Calculated properties

Formula, Symmetry, Case, Theory, Remark, Result, experiment
monoclinic ordered GaTe0.25Se0.75, #8, -, HSE06, -, calculated band gap 1.6 eV, -
orthorhombic TiSnO4, #65, -, r2SCAN, -, density 5.67 g/cm³; energy above competing phases 25 meV/atom; cohesive energy 5.79 eV/atom, -
orthorhombic Cu7Ge, #59, -, r2SCAN, -, volume 12 Å³/atom, -
Mg2HgS3, Fdd2, -, r2SCAN, -, depth of the self-trapped hole's level 1.16 eV; hole self-trapping energy 0.10 eV, -
monoclinic Ca7Cu16ZnS16, #5, -, r2SCAN, -, net moment 0.0 μB/atom, -
monoclinic Ca2Mn3O8, #12, -, HSE06, -, largest atomic moment 2.61 μB; magnetisation 0.00 T; lead of parallel spins over the best other order -8 meV per magnetic atom, "ordered moment = 2.5 μB (for Mn, 4 K, neutron powder diffraction)"
triclinic Hf7SiO16, #1, -, SCAN, -, calculated band gap 4.8 eV, -
hexagonal Pd5AgSn3, #193, (11-20) surface plane, RPBE, -, work function 4.4 eV, -
orthorhombic TiCu2, #63, -, r2SCAN, -, density 7.38 g/cm³; energy above competing phases -9 meV/atom; cohesive energy 4.29 eV/atom; states at Fermi level 0.30 per eV per atom, -
cubic MnCo10B3, #225, (100) surface plane, r2SCAN, -, work function 4.4 eV, -
Y3GeN2, P63/mmc, -, r2SCAN, -, energy of formation -1.5 eV/atom, -
maricite-type sodium nickel orthophosphate, -, -, r²SCAN+U, -, largest atomic moment 1.72 μB; magnetisation 0.00 T; lead of parallel spins over the best other order -5 meV per magnetic atom, -
monoclinic Rb8Na16Sb8TeSe31, #8, -, HSEsol, -, volume 32 Å³/atom, -
orthorhombic Sr2MnTiO5, #46, -, r²SCAN+U, -, energy of formation -3.0 eV/atom, -
α-NaFeO2-type SrHfN2, -, -, r²SCAN+rVV10, -, calculated least direct gap 1.19 eV, -
CaYIO6, P-31c, -, HSE06, -, calculated least direct gap 4.79 eV, -
orthorhombic Ba2PdO4, #55, -, r2SCAN, -, density 6.56 g/cm³; cohesive energy 4.62 eV/atom, -
CaB2C6, Amm2, -, r2SCAN, -, volume 11 Å³/atom, -
zinc-blende indium(III) phosphide, #216, face: (3 2 0), "r²SCAN+rVV10, with faces that a learned potential relaxed and DFT didn't", -, "formation energy of a 5 nm particle, from slabs that a learned potential relaxed and DFT didn't -0.164 eV per atom", -
tetragonal LaRhAs, #109, (112) surface plane, the study of adsorption in HSE06 (starting from r²SCAN's structures), -, adsorption energy of H by HSE06 -0.62 eV; adsorption energy of CO by HSE06 -1.704 eV; adsorption energy of H less that of CO by HSE06 1.08 eV, -
orthorhombic InBF4 (indium(I) tetrafluoroborate), #62, -, r²SCAN+rVV10, -, depth of the self-trapped hole's level 3.89 eV; hole self-trapping energy 1.837 eV, -
tetragonal Fe3Pt4, #139, -, r2SCAN, -, shear modulus 69 GPa; Young's modulus 188 GPa, -
orthorhombic ordered Hg0.25Zn0.75O, #31, -, "the study of doping limits (r²SCAN, against HSE06's band edges)", -, n-type doping limit below the conduction-band bottom -1.294 eV; p-type doping limit above the valence-band top 0.23 eV, -
tetragonal ZnIn2SiN4, #121, (112) surface plane, r2SCAN, may be polar, surface energy 2.2 J/m2, -